Calculated properties

Compound  Symmetry  Case  Theory  Remark  Result  expt.
AgInTeSe  I2₁2₁2₁, #24  -  r2SCAN+rVV10  -  G 13 GPa; Young's modulus (Y) 35 GPa  -
InAsO₃  R3m, #160  -  HSE  -  theoretical E_gap 4.29 eV  -
TlSe-type InGaSe2  I4/mcm  -  r²SCAN  -  volume per atom 26.1 Å3/atom  -
Fe₆Ge₂Si  P6̄2m, #189  -  r²SCAN  -  formation energy -0.08 eV atom⁻¹  -
Co₂Sn  Cmcm, #63  (021) surface plane  r²SCAN  -  surface energy γ 0.86 J/m²  -
Ni₅O₄(AsO₄)₂  P1̄, #2  double counting: following, kelvin: 600  r2SCAN+DMFT at 600 K, paramagnetic  -  largest long-lived local moment along one axis in paramagnetic DMFT 1.74 μ_B  -
Sr₂Zn₃Sn₆  Cmcm, #63  -  HSE  -  theoretical E_gap 0.00 eV  -
normal spinel magnesium aluminate  -  -  a learned potential, at 300 K with vibrations, on a structure that the potential relaxed and DFT didn't  -  volume at 300 K from a machine-learned potential including vibrational effects 9.45 Å3/atom  volume = 9.42 Å³/atom (diffraction)
alpha-cobalt metavanadate  C2/m, #12  -  r2SCAN+U  -  formation energy -2.12 eV atom⁻¹  -
Cd₂PtO₄  Pbam, #55  -  an optimally tuned hybrid (PBE-based)  -  tuned short-range exact-exchange admixture 18.7 %; spread Ω of the Wannier function used in the optimal tuning 0.95 Å²  -
CsYBeTe3  Cmcm  -  DD-r2SCANH with spin-orbit coupling  -  Eg^dir − Eg (DD-r2SCANH) 0.13 eV  -
Ni₇Pd₃  C2/m, #12  -  OFR2  -  volumetric mass density 10.28 g cm⁻³; density of states at the Fermi level 1.42 per eV per atom  -
Cd3Te2S  Imm2  -  HSE  -  theoretical Eg^dir 1.42 eV  -
A15 Nb₃Pt  -  (221) surface plane  r²SCAN  -  electron work function 3.95 eV  -
Pr₂Fe₃CoGe₄  P4̄m2, #115  -  PBEsol+DMFT at 600 K with a fixed double counting, paramagnetic  4f levels left out; 4f moments left out  charge gap of the paramagnetic DMFT solution 0.0 eV; DFT+DMFT mass enhancement factor 2.18; DMFT-calculated electronic heat capacity coefficient per f.u. 56.2 mJ/(mol K²); instantaneous local moment (DFT+DMFT) 2.169 μ_B; long-time local moment from DMFT 1.39 μ_B  -
MgGaAlS4  I-4  -  r2SCAN+rVV10  -  G 24 GPa; Young's modulus (Y) 62 GPa  -
CoZn₃  P6₃/mmc, #194  (101̄0) surface plane  r²SCAN  -  electron work function 4.48 eV  -
Sc₃Ni₆Ge₂  Im3̄m, #229  -  r²SCAN  -  formation energy -0.60 eV atom⁻¹  -
HfZr₂Rh₃  P3̄m1, #164  -  GGA-PBEsol  -  volumetric mass density 10.83 g cm⁻³; decomposition energy ΔEd (compound minus competing phases) 64 meV atom⁻¹; density of states at the Fermi level 0.93 per eV per atom  -
MgSO4·H2O  C2/c  -  HSE  -  theoretical Eg^dir 7.77 eV  -
ThCr2Si2-type SrCo₂Si₂  I4/mmm, #139  -  GGA-PBEsol  -  formation energy -0.58 eV atom⁻¹  -
Ho2Th  Immm  -  r²SCAN  -  compression modulus 46 GPa  -
scandium oxide  R3̄c, #167  -  the RPA on formation and cohesion (on r2SCAN's orbitals)  -  formation energy in the random phase approximation -3.84 eV atom⁻¹; cohesive energy in the random-phase approximation 6.88 eV atom⁻¹  Sc2O3 (Ia-3): formation enthalpy = -1906.7 kJ/mol (298 K), cohesive energy = 7.03 eV per atom (with the zero-point motion left in, extrapolated to 0 K, from enthalpies of formation and atomisation)
magnesium zirconate  R3c, #161  -  HSE  -  theoretical E_gap 6.51 eV  -
LaZnSbO  P4/nmm, #129  -  r²SCAN  -  volume per atom 21.4 Å3/atom  -
LaCoAs2  P4/nmm  -  r²SCAN  -  formation energy -0.91 eV atom⁻¹  -
double perovskite barium magnesium tungstate  Fm3̄m, #225  -  r²SCAN  -  volume per atom 13.3 Å3/atom  volume = 13.32 Å³/atom (diffraction)
cadmium metaarsenate  P3̄1m, #162  -  r²SCAN  -  compression modulus 152 GPa  -
half-Heusler ScPdBi  -  (110) surface plane  r²SCAN  -  surface energy γ 1.13 J/m²  -
strontium thiocyanate  C2/c, #15  -  diffusion Monte Carlo on cohesion (with LDA's fixed nodes, against r2SCAN)  -  DMC correction to E_coh -0.05 eV atom⁻¹  -
ZrNiSi2  Cmcm  -  r²SCAN  -  volumetric mass density 5.89 g cm⁻³; decomposition energy ΔEd (compound minus competing phases) 9 meV atom⁻¹; cohesive energy (E_coh) 5.69 eV atom⁻¹; density of states at the Fermi level 0.19 per eV per atom  -
V₂PtC  P6₃/mmc, #194  -  r²SCAN  -  G 127 GPa; Young's modulus (Y) 327 GPa  -